First-principles data

r²SCAN+rVV10 gives orthorhombic FeAl (iron monoaluminide) [Imma, orthorhombic] (+1% biaxial strain in the (001) plane) a magnetization M of 1.11 μB per atom.
PBEsol predicts that NiWO4 [P2/c] (+1.5% biaxial strain in the (100) plane) (remark: not the ground state) has a magnetization M of 0.33 μB per atom.
PBEsol+SOC predicts that hexagonal PVZr [P-62m, hexagonal] has a magnetization M of 0.33 μB per atom.
r2SCAN gives monoclinic CuMnO6Sr4 [C2/m, monoclinic] a magnetization M of 0.33 μB per atom.
vdW-DF-cx gives CoRh3O8 [R-3m] a magnetization M of 0.11 μB per atom.
PBEsol gives CrC4 [P4/mnc] a magnetization M of 0.47 μB per atom.
MN15-L gives tetragonal FeTaO4 (iron(III) tantalate) [I-4m2, tetragonal] (-3.6% biaxial strain in the (001) plane) a magnetization M of 0.00 μB per atom.
r²SCAN+D3(BJ) predicts that rhombohedral Al3CuTi2 [R-3m, rhombohedral] (+2.25% biaxial strain in the (11-20) plane) has a magnetization M of 0.31 μB per atom.
PBEsol gives orthorhombic AlFeZn [Fmm2, orthorhombic] a magnetization M of 0.16 μB per atom.
HSE06 predicts that Mo2Ru3Ni [P-6m2] (+6.75% shear strain between [11-20] and [1-100]) has a magnetization M of 0.19 μB per atom.
r²SCAN+rVV10 predicts that tetragonal Al3Fe4 [I4/mmm, tetragonal] has a magnetization M of 1.33 μB per atom.
In the lab, unstrained Co2GaMn (L21 full Heusler (Cu2MnAl type), Fm-3m) shows a saturation moment per atom of 1.012 μB (magnetometry). PBEsol predicts that Heusler Co2GaMn [Fm-3m, cubic] (+2% biaxial strain in the (111) plane, other dimensions held) has a magnetization M of 1.03 μB per atom.
rVV10 predicts that monoclinic S4VZr [P2/m, monoclinic] has a magnetization M of 0.17 μB per atom.
LDA+U gives trigonal Ce2O2S [P-3m1, trigonal] a magnetization M of 0.40 μB per atom.
HSE06 predicts that monoclinic Br4CaCl2Mn [C2, monoclinic] has a magnetization M of 0.38 μB per atom.
r2SCAN predicts that cubic CrNb [Pm-3m, cubic] (on the lattice of TiNb) has a magnetization M of 0.45 μB per atom.
r2SCAN gives tetragonal CoNi2Pd [P4/mmm, tetragonal] a magnetization M of 0.99 μB per atom.
Experiment gives Ni0.75Pt0.25 (alloy) a saturation moment per atom of 0.44 μB. HSE06 gives PtNi3 [R-3m] a magnetization M of 0.97 μB per atom.
r²SCAN+D3(BJ) gives tetragonal CHfN3V3 [I4mm, tetragonal] (on the lattice of Ti3HfCN3) a magnetization M of 0.51 μB per atom.
EV93 gives 1T-Li2NiO2 a magnetization M of 0.40 μB per atom.
r²SCAN+rVV10 gives orthorhombic CoNiRhTi [Pmmm, orthorhombic] a magnetization M of 0.41 μB per atom.
r2SCAN gives cubic AlIrNbTi [F-43m, cubic] (on the lattice of NbIrCuAl) a magnetization M of 0.72 μB per atom.
r2SCAN predicts that monoclinic Co2Ni2Pt [C2/m, monoclinic] has a magnetization M of 1.16 μB per atom.
r2SCAN predicts that triclinic F6MnSn [P-1, triclinic] has a magnetization M of 0.00 μB per atom.